Simulation summary

We ran PBEsol on PbSnSSe (R3m) and found that its V/N is 25.8 A^3/atom.

We ran MACE-MPA-0 (machine-learned potential) on Na3AuO (Pm-3m) and found that its V/N is 20.5 A^3/atom.

When GeBiSbTe4 (R3m) is calculated with rev-vdW-DF2, the V/N is 31.9 A^3/atom.

When FeNiB2 (P21/m) is calculated with PBEsol, the V/N is 7.7 A^3/atom.

When Li6SbAs (Amm2) is calculated with r2SCAN, the V/N is 17.9 A^3/atom.

We ran MACE-MPA-0 (machine-learned potential) on MoCo2B4 (Immm, orthorhombic) and found that its V/N is 8.2 A^3/atom. Experimentally, MoCo2B4 (Immm) has a volume of 8.34 Å³/atom (diffraction).

When ordered SnSe0.5Te0.5 (R-3m, rhombohedral) is calculated with SevenNet-0 (machine-learned potential), the V/N is 30.2 A^3/atom.

We ran LDA on CdP2 (I4122, tetragonal) and found that its V/N is 21.0 A^3/atom. As measured, CdP2 (Pna21) has a volume of 23.07 Å³/atom (diffraction).